Computed values

| Compound | Space group | Case | Functional | Calculated E_g [eV] | experimental value |
|---|---|---|---|---|---|
| C3CaCd2N6 | C2/m | - | AM05 | 2.6 | - |
| CuPt7 | Fm-3m | - | DFT-LDA | 0.0 | - |
| Li4RaSb2 | R-3m | biaxially strained by +0.5% in the (0001) plane | HSE06 hybrid DFT | 1.1 | - |
| MoS4V | P-6m2 | - | rMS-RPBEl | 0.0 | - |
| Hf2N6NbZr3 | P-6m2 | - | DFT-LDA | 0.0 | - |
| cadmium carbodiimide (CdCN2) | R-3m | - | evGW0@r2SCAN | 4.1 | - |
| LuMo5 | P4/mmm | - | LDA+U+SOC | 0.0 | - |
| AlIrMgTi | F-43m | - | HSE06 hybrid DFT | 1.6 | - |
| GeHf2S4Se2 | Cm | -1.5% [010] uniaxial strain | B3LYP | 1.3 | - |
| YSc2InN4 | I-4m2 | -0.8% biaxial strain in the (001) plane | HSE06 hybrid DFT | 1.8 | - |
| BeMnO4Zn2 | I-42m | -1.6% [110] uniaxial strain | r2SCAN meta-GGA | 0.7 | - |
| As2Ca2HgZn | Cm | - | DFT-LDA | 0.4 | - |
| I6K2ScTl | R3 | - | DFT-LDA | 1.9 | - |
| AsGeTa | I4mm | - | optB88-vdW | 0.0 | - |
| Bi2KMg4Sb | P4/mmm | - | GGA-PBEsol | 0.6 | - |
| chalcopyrite zinc silicon nitride | - | - | CAM-B3LYP | 7.9 | - |
| As2GeTe4 | R-3m | - | optB88-vdW | 0.2 | - |
| Br3ClIn2Pd | Amm2 | - | vdW-DF3-opt1 | 0.0 | - |
| ordered ZnS0.4Se0.6 | R3m | - | r2SCAN meta-GGA | 1.9 | ZnS0.4Se0.6 (alloy, F-43m): band gap = 2.83 eV (film, optical transmittance) |
| NaPSe2 | R3m | - | M06-SX | 1.0 | - |
| BiCoTe | Pmn21 | - | mBEEF | 0.0 | - |
| WRu4Al3 | P4/mmm | - | r2SCAN meta-GGA | 0.0 | - |
| BeP2Rb4 | R-3m | - | M05 | 2.6 | - |
| Ga3PdRh2 | P4/mmm | - | HSE06 hybrid DFT | 0.0 | - |
| Ba2SSeTe2 | P1 | biaxially strained by +2.4% in the (001) plane | DSH+SOC | 1.7 | - |
| NbTaV3 | Cm | pressurized to 3 GPa | HSE12s | 0.0 | - |
| HfS6Sn2 | P-31m | - | r2SCAN+rVV10 | 1.0 | - |
| GaScSr | P4/nmm | cell parameters taken from SrScSn | HSEsol | 0.0 | - |
| Al2La2Sc | Cmmm | - | vdW-DF-C09 | 0.0 | - |
| MgZnO2 | Pmmn | -0.75% biaxial strain in the (100) plane | B1WC | 4.0 | Mg0.5Zn0.5O (alloy): band gap = 4.5 eV (film, metastable solid solution) |
| AlLuO6Y2 | R-3 | cell parameters taken from La2LuAlO6 | HSE06 hybrid DFT | 5.7 | - |
| YAsS2 | Cm | - | HISS | 2.0 | - |